Calculated properties

1. AuReO4 in I4_1/a: SevenNet-l3i5 (machine-learned potential) (remark: without LO-TO splitting) highest-frequency Γ mode without LO–TO splitting 898 1/cm
2. 3C-GaP, -2% uniaxial strain along [110]: PBEsol (remark: without LO-TO splitting) highest-frequency Γ mode without LO–TO splitting 363 1/cm; vs experiment: unstrained GaP (F-43m): highest zone-centre phonon = 366 cm⁻¹ (300 K, infrared reflectivity)